DFT results

Calculations on the (111) surface of B2 NiSi (Pm-3m) (ending in half a plane of Si over Ni) with DFT (r2SCAN) yield a surface energy of 0.55 J/m². Calculations on the (010) surface of AuGaTe2 (Ibam) (ending in Te over AuGa) with r2SCAN+rVV10 yield a tensile surface stress averaged over directions of 0.3 N/m. With hybrid DFT (HSE06), we obtain for P on Si's site in La4SiO8 (Pnma) a transition level above valence band (+1/-1) of 4.48 eV and a transition level below conduction band (+1/-1) of 1.22 eV. Calculations on a Va_O× center in C22H24N4NiO8 (P-1, No. 2) (site 2i at 0.16 0.53 0.09, O-rich) with r2SCAN+rVV10 yield a formation energy of 3.41 eV. Calculations on a Va_O× center in In2Si2O7 (C2/m, No. 12) (site 8j at 0.23 0.16 0.22, O-rich) with DFT (r2SCAN) yield a unrelaxed formation energy of 5.84 eV and a change of net moment of 0.0 μB. Calculations on the (11-20) surface of NiInGaF6 (P312) (ending in F over F and F) with r2SCAN+U yield a calculated gap at face of 2.98 eV. With DFT (r2SCAN), we obtain for a (10-11)-oriented ScAgSe2 surface (P-3m1, No. 164) (terminated by a half-occupied layer of Ag, with Se beneath) a surface energy of 0.40 J/m². With r2SCAN with HSE06 band edges, we obtain for Li on Mg's site in Na6MgS4 (P63mc) (in the growth that favours it most) a formation energy with Fermi level at valence band top (charge +1) of 0.34 eV, a formation energy with Fermi level at valence band top (charge 0) of 0.77 eV and a formation energy with Fermi level at valence band top (charge -1) of 2.00 eV. With DFT (r2SCAN), we obtain for La2Si2O7 (P1) a volume of 13.4 Å³ per atom. In the lab, La2Si2O7 (P-1) shows a volume of 13.17 Å³/atom (diffraction). Calculations on a (001)-oriented BiAgF4 surface (P4/mmm, No. 123) (terminated by a half-occupied layer of Ag, with 2 F beneath) with DFT (r2SCAN) yield a surface energy of 0.53 J/m². Calculations on an Al_Si center in HgAg2SiS4 (Pmn21, No. 31) with r2SCAN with HSE06 band edges (remark: further charges may be stable) yield a unpaired electrons (charge 0) of 1 and a unpaired electrons (charge -1) of 0.00. Calculations on YSe2H (Pmn21, No. 31) with r2SCAN+rVV10 yield a calculated layer band gap of 2.12 eV and a calculated layer least direct gap of 2.55 eV.